Simulation summary

Ca2BaAs2 [P-3m1, No. 164]; RPBE; theoretical direct band gap: 1.515 eV
ordered LiCl0.75Br0.25 [R-3m, No. 166]; HSE06; theoretical direct band gap: 6.297 eV
PdBeF6 [R-3, No. 148], -3.6% isotropic strain within the (0001) plane; GW (G₀W₀@PBE); theoretical direct band gap: 3.857 eV
TiSiO4 [F-43m, No. 216]; B3LYP; theoretical direct band gap: 6.144 eV
InSc4YN6 [Cm, No. 8], applied [010]–[001] shear of +1.2%; r2SCAN; theoretical direct band gap: 1.321 eV
ordered Zn0.5Cd0.5Al2Se4 [C2, No. 5]; HSE06@PBE; theoretical direct band gap: 3.050 eV
CaSi2 [Pnma, No. 62], cell parameters taken from BaSi2; HSE06@PBE; theoretical direct band gap: 1.629 eV
BiSbSe3, 2D slab; r2SCAN+D3(BJ); theoretical direct band gap: 1.272 eV
HfO2 [C2/m, No. 12]; AM05; theoretical direct band gap: 5.321 eV; vs expt.: HfO2 (monoclinic, P21/c): smallest direct gap 5.61 eV (powder, 300 K, diffuse reflectance)
ordered Mg0.4Zn0.6O [Cm, No. 8]; SCAN; theoretical direct band gap: 2.028 eV; vs expt.: Mg0.4Zn0.6O (alloy, wurtzite, P63mc): optical gap 4.35 eV (film, 298 K, approximate, excitonic absorption edge, barrier layers, optical transmittance)
AlScO3 [C2/m, No. 12]; r2SCAN; theoretical direct band gap: 4.652 eV
wurtzite Si0.5Ge0.5; GW (G₀W₀@LDA); theoretical direct band gap: 0.853 eV
CuCl [I41/amd], +2.4% uniaxial strain along [100]; HSE06; theoretical direct band gap: 2.804 eV; vs expt.: unstrained CuCl (zincblende, F-43m): band gap 3.43 eV (direct, Gamma6-Gamma7)
AlGaInP3 [Imm2, No. 44]; PBE0@PBE; theoretical direct band gap: 2.777 eV
LaScAl2O6 [R32]; r2SCAN+D3(BJ)-ATM; theoretical direct band gap: 4.280 eV
Cs2SnF6 [Fm-3m]; PBE0@PBE; theoretical direct band gap: 8.891 eV
BiBaO2Cl [Cmcm, No. 63], cell parameters taken from PbBiO2Cl; r2SCAN; theoretical direct band gap: 3.906 eV; vs expt.: unstrained BiBaO2Cl (Cmcm): band gap 3.71 eV (powder, UV-vis diffuse reflectance)
cubic AlSb, +4.5% isotropic strain within the (111) plane; PBE0; theoretical direct band gap: 1.993 eV; vs expt.: unstrained AlSb (F-43m): smallest direct gap 2.3 eV (300 K)
CuCsClI [P4/mmm]; LDA+U; theoretical direct band gap: 0.452 eV
YInAlN3 [Imm2]; WC; theoretical direct band gap: 1.178 eV
InAlGaScO6 [R3, No. 146], -1.5% axial strain in the [0001] direction; HSE06; theoretical direct band gap: 5.127 eV
quartz-type BPO4 [P3_121, No. 152]; HSE06@PBE; theoretical direct band gap: 9.569 eV
ordered Mg0.25Zn0.75O [Cm, No. 8], +3% isotropic strain within the (001) plane; PBE0@PBE; theoretical direct band gap: 3.508 eV; vs expt.: Mg0.25Zn0.75O (alloy, wurtzite, P63mc): band gap 3.8 eV (film, 300 K, optical absorption)
rock-salt CsCl [Fm-3m], at 6 GPa; HSE06@PBE; theoretical direct band gap: 5.941 eV; vs expt.: CsCl (CsCl type, Pm-3m) at ambient pressure: band gap 8.3 eV (mostly low-temperature values)
TaRb3O8 [I-42m, No. 121], cell parameters taken from Cs3TaO8; HSE06@PBE; theoretical direct band gap: 5.446 eV
B1 PbTe, +0.5% axial strain in the [001] direction; GW (G₀W₀@PBE); theoretical direct band gap: 1.161 eV; vs expt.: unstrained PbTe (rocksalt, Fm-3m): smallest direct gap 0.32 eV (300 K, direct)
ZrHf2S6 [C2/m, No. 12]; HSE06@PBE; theoretical direct band gap: 1.922 eV
AgRb5Te3 [P-62m, No. 189]; LDA; theoretical direct band gap: 1.045 eV
Bi4PO4Cl [C2/m, No. 12], -3% isotropic strain within the (001) plane; revPBE; theoretical direct band gap: 0.370 eV
BaSrHfTiO6 [F-43m]; WC; theoretical direct band gap: 2.472 eV
21R-SiC [R3m], +1.6% biaxial strain in the (0001) plane, other dimensions held; PBEsol; theoretical direct band gap: 2.815 eV; vs expt.: unstrained SiC (3C, F-43m): smallest direct gap 6.0 eV (298 K)
MoSeS [P-6m2, No. 187]; LDA (VWN); theoretical direct band gap: 1.407 eV